Simulation summary

1. delta-GaSe [P63mc], -2% uniaxial strain along [11-20]: CHGNet 0.3.0+D3(BJ) (machine-learned potential) (remark: without LO-TO splitting) highest phonon wavenumber at q = 0 (without LO–TO splitting) 213 cm^-1 [measured: unstrained GaSe (ε, P-6m2): highest zone-centre phonon = 308 cm⁻¹ (298 K, A1' mode, Raman)]
2. monoclinic TaW<sub>3</sub>N<sub>4</sub> [Pm, no. 6]: HSE06 (remark: doubtful: it includes the strain energy of another functional's geometry) formation enthalpy -0.13 eV atom⁻¹
3. trigonal ZnBeSe<sub>2</sub> [P3m1, no. 156]: PBEsol lowest ω<sub>opt</sub>(Γ) (< 0 if imaginary) 69.05 cm^-1, orientation-averaged phonon thermal conductivity at 300 K 22.99 W/(m·K), phonon thermal conductivity perpendicular to the c-axis at 300 K 25.08 W/(m·K), c-axis phonon thermal conductivity κ<sub>ph</sub> at T = 300 K 18.82 W/(m·K), average lattice thermal conductivity of the isotopically pure crystal at 300 K 25.58 W/(m·K)
4. tetragonal FeMn<sub>2</sub>Ta<sub>3</sub> [P4/mmm, no. 123]: r2SCAN C13 151.3 GPa, C33 407.7 GPa, C44 93.56 GPa, largest local magnetic moment (spin contribution) 1.444 Bohr magnetons, Poisson's ratio ν<sub>H</sub> in the Hill approximation 0.303, isotropic aggregate V<sub>P</sub> 5.288 km/s
5. orthorhombic V<sub>3</sub>W<sub>2</sub> [Fmmm, no. 69]: AM05 average DOS within approximately ±0.2 eV of the Fermi level 1.031 states/eV per atom
6. hexagonal La<sub>2</sub>LiC<sub>3</sub>O<sub>9</sub>F [P-6m2, no. 187]: SevenNet-l3i5 (machine-learned potential) formation enthalpy -2.39 eV atom⁻¹
7. monoclinic Ir<sub>10</sub>WTa [C2/m, no. 12]: AM05+SOC calculated bandgap energy 0.00 eV
8. triclinic Al<sub>2</sub>Cd<sub>2</sub>ZnS<sub>6</sub> [P1, no. 1]: PBEsol formation enthalpy -0.85 eV atom⁻¹
9. TiNiCuAl [F-43m]: SCAN average volume per atom 12.7 Å³ per atom
10. trigonal Pt<sub>9</sub>NiMn<sub>2</sub> [P-3m1, no. 164], biaxially strained by +1.6% in the (0001) plane: PET-OMat-S (machine-learned potential) E<sub>strain</sub> 7.378 meV atom⁻¹, avg. in-plane stress (+ = tension) 4.841 GPa
11. hexagonal Hf<sub>3</sub>N [P6<sub>3</sub>22, no. 182]: OFR2 average volume per atom 17.0 Å³ per atom
12. BaYTe2F [P4/mmm]: PBEsol lowest ω<sub>opt</sub>(Γ) (< 0 if imaginary) 37.92 cm^-1
13. monoclinic palladium diselenide [P2<sub>1</sub>/c, no. 14], biaxially strained by +2% in the (001) plane: r²SCAN+rVV10 (remark: without LO-TO splitting) highest phonon wavenumber at q = 0 (without LO–TO splitting) 261 cm^-1 [measured: unstrained PdSe2 (orthorhombic puckered pentagonal layered, Pbca): highest zone-centre phonon = 271.5 cm⁻¹ (300 K, Raman)]
14. AuCrS2 [#166], biaxial ε∥ = -1%, (10-10) plane: HSE06 average volume per atom 19.2 Å³ per atom [measured: unstrained AuCrS2 (R3m): volume = 18.78 Å³/atom (diffraction)]
15. trigonal FeNaO<sub>6</sub>I [P312, no. 149]: HSE06 formation enthalpy -0.85 eV atom⁻¹
16. rhombohedral LiGeP [R3m, no. 160]: PBEsol (remark: doubtful: two programs disagree under PBEsol) orientation-averaged phonon thermal conductivity at 300 K 3.486 W/(m·K), phonon thermal conductivity perpendicular to the c-axis at 300 K 4.281 W/(m·K), average lattice thermal conductivity of the isotopically pure crystal at 300 K 3.544 W/(m·K)
17. tetragonal Cu<sub>2</sub>CaSiS<sub>4</sub> [I-42m, no. 121], +0.8% [100] uniaxial strain: PBEsol calculated bandgap energy 1.73 eV
18. trigonal LaCaNaBr<sub>6</sub> [P3, no. 143]: HSE06 (remark: doubtful) directionally averaged hole effective mass (harmonic mean) 2.438 mₑ
19. hexagonal HfLuN [P-6m2, no. 187]: HSE06 average DOS within approximately ±0.2 eV of the Fermi level 0.261 states/eV per atom, isotropic shear modulus μ (Hill approximation) 89.03 GPa, Young's modulus E in the Hill approximation 217.3 GPa, C11 297.7 GPa, C12 79.60 GPa, C13 42.75 GPa
20. orthorhombic Ni<sub>2</sub>Te [Cmcm, no. 63], +1.5% biaxial strain parallel to (010), zero out-of-plane strain: HSE06 average DOS within approximately ±0.2 eV of the Fermi level 0.523 states/eV per atom
21. rhombohedral ordered InAs<sub>0.75</sub>Sb<sub>0.25</sub> [R3m, no. 160], biaxially strained by -1% in the (0001) plane: PET-OMAD-S (machine-learned potential) average volume per atom 29.4 Å³ per atom
22. monoclinic Ge<sub>7</sub>C [Cm, no. 8]: HSE06 average DOS within approximately ±0.2 eV of the Fermi level 0.070 states/eV per atom
23. monoclinic CdPbSrO<sub>2</sub>Br<sub>2</sub> [Cm, no. 8]: r2SCAN average volume per atom 23.2 Å³ per atom
24. KAg2InCl6 [R-3]: MGGAC calculated bandgap energy 3.35 eV
25. orthorhombic ordered PbS<sub>0.75</sub>Se<sub>0.25</sub> [Pmmm, no. 47]: HISS+SOC average volume per atom 26.8 Å³ per atom
26. CaAgIn5 [P4/mmm]: LDA average volume per atom 23.3 Å³ per atom
27. AgPdSn [Amm2]: r2SCAN average volume per atom 18.5 Å³ per atom
28. tetragonal Ga<sub>3</sub>Ru<sub>4</sub>Zr [P4/mmm, no. 123]: HSE06 (remark: without LO-TO splitting) highest phonon wavenumber at q = 0 (without LO–TO splitting) 261 cm^-1
29. monoclinic ordered Sc<sub>0.25</sub>In<sub>0.25</sub>Al<sub>0.5</sub>N [C2/m, no. 12]: PET-OMat-S (machine-learned potential) lowest ω<sub>opt</sub>(Γ) (< 0 if imaginary) 162.2 cm^-1, orientation-averaged phonon thermal conductivity at 300 K 10.14 W/(m·K), average lattice thermal conductivity of the isotopically pure crystal at 300 K 10.15 W/(m·K)
30. monoclinic AlMoOCl<sub>4</sub> [C2/m, no. 12]: HSE06 calculated bandgap energy 0.00 eV
31. AgAuCdSiS4 [I-4]: Hartree-Fock average volume per atom 25.0 Å³ per atom
32. monoclinic ordered Mg<sub>0.75</sub>Zn<sub>0.25</sub>Cl<sub>2</sub> [C2, no. 5]: r2SCAN (remark: doubtful: it relaxed to a cell whose proportions differ from the given one's by over 8%) average volume per atom 28.1 Å³ per atom